First-principles data

HSE06 gives gamma-TaNO a calculated band gap of 3.40 eV. In the lab, TaNO (C2/m) shows an optical gap of 2.15 eV (roughly, at an unstated temperature). PBEsol gives Sr₆SnPbNF in F4̄3m, #216 a formation energy per atom of -1.21 eV/atom.